First-principles data

[r2SCAN+rVV10] BaAu2F12 in P-4m2, no. 115: dE_g/dP = -118 meV/GPa, calculated dE_g/d ln V = 2.18 eV, calculated direct band gap deformation potential ∂Eg,dir/∂ln V = 2.05 eV, bulk modulus of elasticity = 18.4 GPa
[r2SCAN+rVV10] SrGaAlTe4 in P4/nbm, no. 125: dE_g/dP = -61.2 meV/GPa, calculated dE_g/d ln V = 1.72 eV, calculated direct band gap deformation potential ∂Eg,dir/∂ln V = 2.70 eV, bulk modulus of elasticity = 28.1 GPa
[r²SCAN] FeAsS in P21/c: dE_g/dP = 10.2 meV/GPa, calculated dE_g/d ln V = -1.54 eV, calculated direct band gap deformation potential ∂Eg,dir/∂ln V = -2.42 eV, bulk modulus of elasticity = 152 GPa; vs measured: bulk modulus = 123 GPa (powder, synchrotron X-ray diffraction in a diamond anvil cell to 28.2 GPa)
[r2SCAN+rVV10] (S8)3(AsI3) in R3m, no. 160: dE_g/dP = -3.3 meV/GPa, calculated dE_g/d ln V = 0.04 eV, calculated direct band gap deformation potential ∂Eg,dir/∂ln V = 0.47 eV, bulk modulus of elasticity = 11.0 GPa
[r²SCAN] Ti3Pd4As4 in I-42m: dE_g/dP = -3.6 meV/GPa, calculated dE_g/d ln V = 0.46 eV, calculated direct band gap deformation potential ∂Eg,dir/∂ln V = 0.14 eV, bulk modulus of elasticity = 127 GPa
[r2SCAN+rVV10] C7H8BrCuNO in P-1, no. 2: dE_g/dP = -35.6 meV/GPa, calculated dE_g/d ln V = 0.47 eV, calculated direct band gap deformation potential ∂Eg,dir/∂ln V = 0.46 eV, bulk modulus of elasticity = 13.3 GPa
[r²SCAN] ordered Hg0.25Zn0.75S in P-43m, no. 215: dE_g/dP = 46.3 meV/GPa, calculated dE_g/d ln V = -3.39 eV, calculated direct band gap deformation potential ∂Eg,dir/∂ln V = -3.39 eV, bulk modulus of elasticity = 73.2 GPa
[r²SCAN] rubidium neodymium tetraphosphate in C2/c, no. 15 (remark: 4f levels left out): dE_g/dP = 148 meV/GPa, calculated dE_g/d ln V = -4.64 eV, calculated direct band gap deformation potential ∂Eg,dir/∂ln V = -4.50 eV, bulk modulus of elasticity = 31.3 GPa
[r²SCAN] Na2Nb3Cl9 in C2/m, no. 12: dE_g/dP = -26.7 meV/GPa, calculated dE_g/d ln V = 0.58 eV, calculated direct band gap deformation potential ∂Eg,dir/∂ln V = 0.42 eV, bulk modulus of elasticity = 21.8 GPa
[r2SCAN+U] orthorhombic samarium cobalt oxide (remark: 4f levels left out): dE_g/dP = 2.5 meV/GPa, calculated dE_g/d ln V = -0.52 eV, calculated direct band gap deformation potential ∂Eg,dir/∂ln V = -0.46 eV, bulk modulus of elasticity = 206 GPa
[r2SCAN+rVV10] C11H12F2O4 in C2, no. 5: dE_g/dP = -164 meV/GPa, calculated dE_g/d ln V = 2.33 eV, calculated direct band gap deformation potential ∂Eg,dir/∂ln V = 1.33 eV, bulk modulus of elasticity = 14.2 GPa
[r²SCAN] HfTa(AsO4)3 in R3c, no. 161: dE_g/dP = 27.1 meV/GPa, calculated dE_g/d ln V = -2.48 eV, calculated direct band gap deformation potential ∂Eg,dir/∂ln V = -2.11 eV, bulk modulus of elasticity = 91.5 GPa
[r2SCAN+U] Ba3MnTi2O9 in P63mc: dE_g/dP = 27.5 meV/GPa, calculated dE_g/d ln V = -3.65 eV, calculated direct band gap deformation potential ∂Eg,dir/∂ln V = -3.14 eV, logarithmic volume derivative of the magnetic moment = 0.46, bulk modulus of elasticity = 133 GPa
[r2SCAN+rVV10] ordered Sr0.5Ca2.5P2 in C2/m, no. 12: dE_g/dP = -232 meV/GPa, calculated dE_g/d ln V = 7.10 eV, bulk modulus of elasticity = 30.6 GPa
[r²SCAN] BaSi2TeO8 in C2/m, no. 12: dE_g/dP = 55.9 meV/GPa, calculated dE_g/d ln V = -3.32 eV, calculated direct band gap deformation potential ∂Eg,dir/∂ln V = -1.89 eV, bulk modulus of elasticity = 59.3 GPa
[r2SCAN+rVV10] C14H18BrNOS in P21: dE_g/dP = -104 meV/GPa, calculated dE_g/d ln V = 1.11 eV, calculated direct band gap deformation potential ∂Eg,dir/∂ln V = 1.07 eV, bulk modulus of elasticity = 10.6 GPa
[r²SCAN] LiNb3Cl8 in Cmce, no. 64: dE_g/dP = -21.0 meV/GPa, calculated dE_g/d ln V = 0.51 eV, calculated direct band gap deformation potential ∂Eg,dir/∂ln V = 0.51 eV, bulk modulus of elasticity = 24.4 GPa
[r2SCAN+rVV10] WMo2Te4Se2 in P3m1, no. 156: dE_g/dP = 58.6 meV/GPa, calculated dE_g/d ln V = -1.84 eV, calculated direct band gap deformation potential ∂Eg,dir/∂ln V = -1.84 eV, bulk modulus of elasticity = 31.4 GPa
[r2SCAN+rVV10] Ba4Te3F2 in C2/m, no. 12: dE_g/dP = -44.6 meV/GPa, calculated dE_g/d ln V = 1.56 eV, calculated direct band gap deformation potential ∂Eg,dir/∂ln V = 2.55 eV, bulk modulus of elasticity = 35.0 GPa
[r²SCAN] InRhO3 perovskite: dE_g/dP = 21.4 meV/GPa, calculated dE_g/d ln V = -4.35 eV, calculated direct band gap deformation potential ∂Eg,dir/∂ln V = -4.35 eV, bulk modulus of elasticity = 203 GPa
[r2SCAN+rVV10] Cs2RhOCl5 in Cmcm, no. 63: dE_g/dP = -26.0 meV/GPa, calculated dE_g/d ln V = 0.49 eV, calculated direct band gap deformation potential ∂Eg,dir/∂ln V = 0.46 eV, logarithmic volume derivative of the magnetic moment = 0.08, bulk modulus of elasticity = 18.8 GPa
[r²SCAN] Ba3Ga3N5 in P-1, no. 2: dE_g/dP = 48.4 meV/GPa, calculated dE_g/d ln V = -4.50 eV, calculated direct band gap deformation potential ∂Eg,dir/∂ln V = -5.01 eV, bulk modulus of elasticity = 92.9 GPa
[r²SCAN] LiGaGeO4 in R-3, no. 148: dE_g/dP = 44.1 meV/GPa, calculated dE_g/d ln V = -3.63 eV, calculated direct band gap deformation potential ∂Eg,dir/∂ln V = -3.63 eV, bulk modulus of elasticity = 82.2 GPa
[r²SCAN] triclinic Na4P4O12·4H2O: dE_g/dP = 124 meV/GPa, calculated dE_g/d ln V = -3.55 eV, calculated direct band gap deformation potential ∂Eg,dir/∂ln V = -3.88 eV, bulk modulus of elasticity = 28.6 GPa